Calculated properties

crystal, symmetry, system, measured, method, remark, calculated electronic band gap [eV]
GeSiO₄, P2₁, +0.5% uniaxial deformation along [100], -, HSEsol, -, 6.42
strontium manganese trioxide, Pm3̄m, -, "SrMnO3 (4H hexagonal perovskite, P63/mmc): band gap = 2.5 eV (film, UV-Vis transmission)", LDA, not the ground state, 0.00